DFT results

- Sc3Ge2S [#71]: DFT-r2SCAN (remark: metallic, and in good metals electrons carry most of the heat) κ_e (Wiedemann–Franz, 300 K) 26 W/(m K), bulk-to-shear modulus ratio 2.49, longitudinal wave speed c_L 5.50 km/s, shear sound velocity 2.81 km/s, mean sound velocity v_m 3.15 km/s, θ_Debye 346 K, κ_ph,min 0.84 W/(m K)
- LaMgZnIn2 [#119]: DFT-r2SCAN (remark: metallic, and in good metals electrons carry most of the heat) electronic thermal conductivity at 300 K from the Wiedemann–Franz law (PBEsol) 29 W/(m K), bulk-to-shear modulus ratio 1.67, longitudinal wave speed c_L 4.10 km/s, shear sound velocity 2.37 km/s, mean sound velocity v_m 2.63 km/s, θ_Debye 269 K, κ_ph,min 0.58 W/(m K)
- La2MgZn [#123]: DFT-r2SCAN (remark: metallic, and in good metals electrons carry most of the heat) electronic thermal conductivity at 300 K from the Wiedemann–Franz law (PBEsol) 15 W/(m K), bulk-to-shear modulus ratio 1.78, longitudinal wave speed c_L 3.63 km/s, shear sound velocity 2.06 km/s, mean sound velocity v_m 2.29 km/s, θ_Debye 222 K, κ_ph,min 0.46 W/(m K)
- BaIrAl2 [#63]: DFT-r2SCAN (remark: metallic, and in good metals electrons carry most of the heat) κ_e (Wiedemann–Franz, 300 K) 25 W/(m K), bulk-to-shear modulus ratio 1.90, longitudinal wave speed c_L 4.06 km/s, shear sound velocity 2.26 km/s, mean sound velocity v_m 2.52 km/s, θ_Debye 260 K, κ_ph,min 0.57 W/(m K)
- LaRh2Pt3 [Cmmm]: DFT-r2SCAN (remark: metallic, and in good metals electrons carry most of the heat) κ_e (Wiedemann–Franz, 300 K) 34 W/(m K), bulk-to-shear modulus ratio 2.37, longitudinal wave speed c_L 4.59 km/s, shear sound velocity 2.39 km/s, mean sound velocity v_m 2.67 km/s, θ_Debye 303 K, κ_ph,min 0.76 W/(m K)
- Y3Zn2Ga [#123]: DFT-r2SCAN (remark: metallic, and in good metals electrons carry most of the heat) κ_e (Wiedemann–Franz, 300 K) 16 W/(m K), bulk-to-shear modulus ratio 1.66, longitudinal wave speed c_L 4.61 km/s, shear sound velocity 2.67 km/s, mean sound velocity v_m 2.96 km/s, θ_Debye 311 K, κ_ph,min 0.69 W/(m K)
- Sc3Ni4Si4 [#71]: DFT-r2SCAN (remark: metallic, and in good metals electrons carry most of the heat) κ_e (Wiedemann–Franz, 300 K) 21 W/(m K), bulk-to-shear modulus ratio 1.49, longitudinal wave speed c_L 7.45 km/s, shear sound velocity 4.44 km/s, mean sound velocity v_m 4.91 km/s, θ_Debye 606 K, κ_ph,min 1.6 W/(m K)
- Y3NiPt2Zn3 [#189]: DFT-r2SCAN (remark: metallic, and in good metals electrons carry most of the heat) κ_e (Wiedemann–Franz, 300 K) 16 W/(m K), bulk-to-shear modulus ratio 3.01, longitudinal wave speed c_L 4.12 km/s, shear sound velocity 1.98 km/s, mean sound velocity v_m 2.23 km/s, θ_Debye 249 K, κ_ph,min 0.63 W/(m K)
- Ti2Ge [#129]: DFT-r2SCAN (remark: metallic, and in good metals electrons carry most of the heat) κ_e (Wiedemann–Franz, 300 K) 18 W/(m K), bulk-to-shear modulus ratio 2.23, longitudinal wave speed c_L 6.04 km/s, shear sound velocity 3.20 km/s, mean sound velocity v_m 3.58 km/s, θ_Debye 420 K, κ_ph,min 1.1 W/(m K)
- LaRh2Ga2 [#129]: DFT-r2SCAN (remark: metallic, and in good metals electrons carry most of the heat) κ_e (Wiedemann–Franz, 300 K) 10 W/(m K), bulk-to-shear modulus ratio 3.90, longitudinal wave speed c_L 4.44 km/s, shear sound velocity 1.94 km/s, mean sound velocity v_m 2.19 km/s, θ_Debye 245 K, κ_ph,min 0.65 W/(m K) [experiment: Debye temperature = 220 K (polycrystal, calorimetric, relaxation calorimetry)]
- Zr6ON [R-3]: DFT-r2SCAN (remark: metallic, and in good metals electrons carry most of the heat) κ_e (Wiedemann–Franz, 300 K) 12 W/(m K), bulk-to-shear modulus ratio 2.08, longitudinal wave speed c_L 5.87 km/s, shear sound velocity 3.18 km/s, mean sound velocity v_m 3.55 km/s, θ_Debye 402 K, κ_ph,min 0.99 W/(m K)
- Sc2GeAs [#63]: DFT-r2SCAN (remark: metallic, and in good metals electrons carry most of the heat) κ_e (Wiedemann–Franz, 300 K) 21 W/(m K), bulk-to-shear modulus ratio 1.57, longitudinal wave speed c_L 5.85 km/s, shear sound velocity 3.43 km/s, mean sound velocity v_m 3.80 km/s, θ_Debye 417 K, κ_ph,min 0.96 W/(m K)